ordered GaSb<sub>0.125</sub>As<sub>0.875</sub> in F-43m
functional: r2SCAN+rVV10
atomic volume: 23.2 Å3/atom

ZnNiPr in P-62m
functional: DFT (r2SCAN)
atomic volume: 19.2 Å3/atom

Ti3Pd7 in P4/mmm
functional: DFT (r2SCAN)
atomic volume: 15.2 Å3/atom

C40 Sn<sub>2</sub>Hf
functional: r2SCAN+rVV10
atomic volume: 22.0 Å3/atom

Tb32AgPo31 in Pm-3m
functional: r2SCAN+rVV10
atomic volume: 31.3 Å3/atom

WTaAgO<sub>6</sub> in R3
functional: r2SCAN+rVV10
atomic volume: 12.7 Å3/atom

indium(II) sulfide (InS) in P6<sub>3</sub>/mmc
functional: r2SCAN+rVV10
atomic volume: 26.4 Å3/atom
experimental value: InS (Pnnm): volume = 23.29 Å³/atom (diffraction)

Cs2AgBiCl6 double perovskite in Fm-3m
functional: r2SCAN+rVV10
atomic volume: 30.8 Å3/atom
experimental value: volume = 31.43 Å³/atom (293 K, diffraction)

Pd8Ga2Te in Imma
functional: DFT (r2SCAN)
atomic volume: 15.9 Å3/atom

AgBaSF in P4/nmm
functional: r2SCAN+rVV10
atomic volume: 20.7 Å3/atom

Al<sub>8</sub>Fe<sub>4</sub>Y in I4/mmm
functional: DFT (r2SCAN)
atomic volume: 14.6 Å3/atom

HgCa<sub>7</sub>Sr<sub>24</sub>O<sub>32</sub> in R3m, non-spin-polarized
functional: PBE0
atomic volume: 16.4 Å3/atom

Rb2InGe4As7 in Pmn21
functional: r2SCAN+rVV10
atomic volume: 27.8 Å3/atom

CoSc<sub>6</sub>Sb<sub>2</sub> in P-62m
functional: r2SCAN+rVV10
atomic volume: 21.7 Å3/atom

Hf<sub>3</sub>C<sub>2</sub> in Fddd
functional: r2SCAN+rVV10
atomic volume: 14.8 Å3/atom

MnLiB<sub>2</sub>O<sub>5</sub> in P2<sub>1</sub>/c
functional: r2SCAN+U
atomic volume: 9.7 Å3/atom

Te<sub>2</sub>SO<sub>7</sub> in Pmn2<sub>1</sub>
functional: r2SCAN+rVV10
atomic volume: 14.2 Å3/atom
experimental value: volume = 14.33 Å³/atom (diffraction)

ZnCu<sub>2</sub>SiSe<sub>2</sub>S<sub>2</sub> in C2
functional: DFT (r2SCAN)
atomic volume: 19.4 Å3/atom

GaMn<sub>2</sub>C MAX phase in P6<sub>3</sub>/mmc
functional: r2SCAN+rVV10
atomic volume: 11.2 Å3/atom

Au2InAl in P21/m
functional: DFT (r2SCAN)
atomic volume: 19.0 Å3/atom

Mg<sub>3</sub>Rb<sub>4</sub>F<sub>10</sub> in I4/mmm
functional: DFT (r2SCAN)
atomic volume: 14.5 Å3/atom

yttrium oxide carbodiimide (Y<sub>2</sub>O<sub>2</sub>(CN<sub>2</sub>)) in P-3m1
functional: hybrid DFT (HSE06)
atomic volume: 13.8 Å3/atom

BaAu2S2 in I41/amd
functional: DFT (r2SCAN)
atomic volume: 27.1 Å3/atom
experimental value: volume = 26.10 Å³/atom (293 K, diffraction)

ordered W<sub>0.875</sub>Mo<sub>0.125</sub>S<sub>2</sub> in P-6m2
functional: HSE06+D3
atomic volume: 16.7 Å3/atom

GaNdTe<sub>2</sub> in Pmc2<sub>1</sub>
functional: r2SCAN+rVV10
atomic volume: 29.9 Å3/atom

Ta<sub>4</sub>C<sub>3</sub> in R3m
functional: DFT (r2SCAN)
atomic volume: 12.3 Å3/atom

Ga<sub>2</sub>TeS<sub>2</sub> in I4<sub>1</sub>md
functional: HSE06+D3
atomic volume: 24.4 Å3/atom

Nb<sub>4</sub>Ta<sub>3</sub>Ag<sub>8</sub>AsO<sub>24</sub> in I4/mmm
functional: hybrid DFT (HSE06)
atomic volume: 12.1 Å3/atom

InMo3Te3 in P63/m
functional: DFT (r2SCAN)
atomic volume: 26.2 Å3/atom

V<sub>4</sub>Nb<sub>4</sub>SrBa<sub>7</sub>O<sub>24</sub> in I-42m
functional: hybrid DFT (HSE06)
atomic volume: 13.0 Å3/atom

PtMo<sub>2</sub>As in C2/m
functional: DFT (r2SCAN)
atomic volume: 15.4 Å3/atom

Ca<sub>3</sub>Ge<sub>4</sub> in P6<sub>3</sub>/m
functional: DFT (r2SCAN)
atomic volume: 23.7 Å3/atom